DFT results

[DFT-PBEsol] monoclinic SnHfGe2O8 (P2): cell volume per atom = 10.6 Å^3/atom
[revPBE] tetragonal Ti2SnN3Br (P4/mmm), V_N× (6-fold site), supercell size: 28 atoms, reference: pure elements (remark: doubtful: it includes the strain energy of another functional's geometry): ΔE_f = 0.10 eV
[DFT-PBEsol] orthorhombic TiNiGeSi (Pmn21), (1 0 0) slab, 5.7 Å slab: average nearest-neighbor distance ⟨d_NN⟩ = 2.448 angstrom, separation of the film's two opposite outermost atomic planes = 4.295 angstrom, minimum distance between any two atoms = 2.339 angstrom
[HSE06@PBE] orthorhombic HfSnO4 (Cmmm), (1 0 0) slab, 6.7 Å slab: calculated band-gap energy = 3.45 eV
[MACE-MPA-0 (machine-learned potential)] monoclinic SbAs3Ta4O16 (P2) (remark: doubtful: the cell and its end members may not have kept one structure): ΔE_mix vs. Pnna AsTaO4 and Pnna SbTaO4 = -0.574 meV atom⁻¹
[DFT-PBE] rutile TiO2 (P42/mnm), (100) surface, 11.6 Å film: valence band maximum below the vacuum level = 7.62 eV [experiment: TiO2 (P42/mnm): ionisation energy 8 eV ((110) face)]
[DFT-PBEsol] MgRh6As4 (P-6m2), Fe substituting for Rh (4-fold site), 1 in 18: substitutional energy = 0.72 eV
[DFT-r2SCAN] monoclinic LaLu2YO6 (Pm) (remark: doubtful: it includes the strain energy of another functional's geometry): formation enthalpy = -3.87 eV per atom
[PBE0@PBE] rhombohedral BiSb (R3m), (11-20) slab, 6.7 Å slab: calculated band-gap energy = 1.07 eV
[DFT-r2SCAN] ScCdInO4 (R3m), (11-20) surface, 5.1 Å film: valence band maximum below the vacuum level = 5.53 eV
[DFT-PBEsol] LiSn2As2 (R-3m): calculated band-gap energy = 0.00 eV
[WC] AgIn (C2/m), (100) surface, 7.2 Å film (remark: doubtful): average DOS within approximately ±0.2 eV of the Fermi level = 0.475 states/eV per atom